First-principles data

PdS2 (Pnnm)
functional: r2SCAN meta-GGA
cell length a: 4.819 angstrom
b: 5.760 angstrom
lattice constant c: 3.839 angstrom
ρ_calc: 5.316 g cm⁻³
average nearest-neighbor distance: 2.161 angstrom
shortest S–X distance (X in the first shell): 2.023 angstrom
expt.: PdS2 (Pbca): density 4.91 g/cm³

Mg2ZnHgSSe3 (Pm)
functional: HSE06 hybrid DFT
cell length a: 6.760 angstrom
b: 4.150 angstrom
lattice constant c: 7.216 angstrom
ρ_calc: 4.787 g cm⁻³
average nearest-neighbor distance: 2.477 angstrom
interaxial angle β in the conventional cell: 90.02 deg

Ta3Ti3Ir2 (R32)
functional: DFT (PBEsol)
near-Fermi-level density of states (DOS, window half-width ≈ 0.2 eV): 0.702 states/eV per atom

Ba2Ag4Sn2SeS5Te2 (P1)
functional: HSE06 hybrid DFT
theoretical bandgap energy: 1.29 eV

Rh8Al5Ga3 (P1), P1 order with 50% unlike pairs
functional: DFT (PBEsol)
E_form: -0.82 eV per atom

C28H22O2S4 (P21/c), at 3 GPa
functional: r²SCAN+D3(BJ)
cell length a: 10.13 angstrom
b: 5.132 angstrom
lattice constant c: 19.98 angstrom
ρ_calc: 1.688 g cm⁻³
average nearest-neighbor distance: 1.189 angstrom
shortest C–X distance (X in the first shell): 1.076 angstrom
expt.: C28H22O2S4 (P21/c): a = 10.771, b = 5.514, c = 20.877 Å (single crystal, 293 K, single-crystal X-ray diffraction, on the paper's own axes)

CoGaGe (Pnma)
functional: MACE-MPA-0 (machine-learned potential)
B0: 116 GPa

Mg4Zn3O7 (R-3m), -3% biaxial strain in the (0001) plane, other dimensions held
functional: DFT-LDA
hole effective mass (harmonic mean over directions): 1.134 m0